Calculated properties

Formula  Space group  System  Theory  Remark  Calculated band gap Eg [eV]  experiment
orthorhombic Li4CuNCl2  Immm, orthorhombic  -  DFT-HSE06  -  2.48  -
TiRuO3  P21/m  (110) surface, 10.8 Å film  DFT-PBEsol  -  0.45  -
trigonal AcScTeO6(11-20)  P312, trigonal  5.4 Å slab  HISS  -  4.82  -
hexagonal TaTe2 (tantalum ditelluride)  P-6m2, hexagonal  -  OFR2  -  0.00  TaTe2 (C2/m): band gap = 0 eV (metallic, no gap)
tetragonal LaInO(100)  P4/nmm, tetragonal  8.1 Å slab  GAM  -  0.00  -
CuAu2Te4  C2/m  -  DFT-HSE06  -  0.00  -
tetragonal La6Sn3O2(101)  I4/mmm, tetragonal  14.3 Å slab  DFT-r2SCAN  -  0.00  -
monoclinic Mg3LuSc2N3O3  C2/m, monoclinic  -  DFT-HSE06  -  1.94  -
PbGeTe6  P4/mmm  -  DFT-r2SCAN  -  0.00  -
tetragonal NaBeP(101)  P4/nmm, tetragonal  13.0 Å slab  DFT-HSE06  -  1.23  -
tetragonal La2Sb(100)  I4/mmm, tetragonal  6.9 Å slab  DFT-PBEsol  -  0.00  bulk La2Sb (I4/mmm): band gap = 0 eV (a metal, no gap)
tetragonal Cs2Ba2AsSb  P4mm, tetragonal  -  RS-DDH  -  1.57  -
rhombohedral RbTlI2(11-20)  R3m, rhombohedral  14.7 Å slab  DFT-r2SCAN  -  3.33  -
monoclinic Cs2SrPb2Se4(010)  C2/m, monoclinic  8.6 Å slab  DFT-HSE06  -  2.51  -
Sc3FeGa3Sn2  P-62m  (10-10) surface, 12.0 Å film  DFT (LDA)  -  0.00  -
TlSe-type InGaSe2(100)  -  12.1 Å slab  DFT-PBEsol  -  0.00  -
trigonal CoAu2Ga2  P3m1, trigonal  -  DFT-HSE06  -  0.00  -
FeAu4  -  (101) film, about 8 Å thick ({551} on the underlying cubic axes), with Ag for the outermost Au  DFT-HSE06  -  0.00  -
tetragonal NiZrGeAs(100)  P4/nmm, tetragonal  7.4 Å slab  GAM  -  0.00  -
CaAu2GaAl  I-4m2  (100) surface, 6.2 Å film  DFT-HSE06  -  0.00  -
orthorhombic Mn4Cr3Ru  Pmmm, orthorhombic  -  DFT-PBEsol  doubtful  0.00  -
tetragonal TiFePt2  I4/mmm, tetragonal  -  DFT-HSE06  -  0.00  -
orthorhombic V2TiO5  Cmcm, orthorhombic  -  r2SCAN+D3(BJ)-ATM  doubtful: the gap is so narrow that the bands may be crossed or inverted  0.04  -
orthorhombic Mg2Cu  Fddd, orthorhombic  -  optB88-vdW  -  0.00  band gap = 0 eV (metallic, no gap)
Ta6Nb5  C2/m  (100) surface, 5.9 Å film  DFT-HSE06  -  0.00  -
orthorhombic Ti5Ir6Zn  Immm, orthorhombic  -  HSE12s  -  0.00  -
Ru3Ir  Pmmn  -  HSE12  -  0.00  -
orthorhombic WIrCo2(001)  Cmcm, orthorhombic  8.3 Å slab  DFT-r2SCAN  -  0.00  -
ZnSiO3  Pnc2  (010) surface, 10.8 Å film  HISS  -  5.74  -
monoclinic Pb6STe2Se3  C2/m, monoclinic  -  r2SCANh  -  1.13  -
rhombohedral BaGdO3(10-10)  R-3c, rhombohedral  5.3 Å slab  DFT-HSE06  -  1.81  -
WCo3  -  (100) thin film, film thickness ca. 8 Å, {0001} surface in the underlying hexagonal setting, Cu substitution at the outermost Co positions  DFT-HSE06  -  0.00  -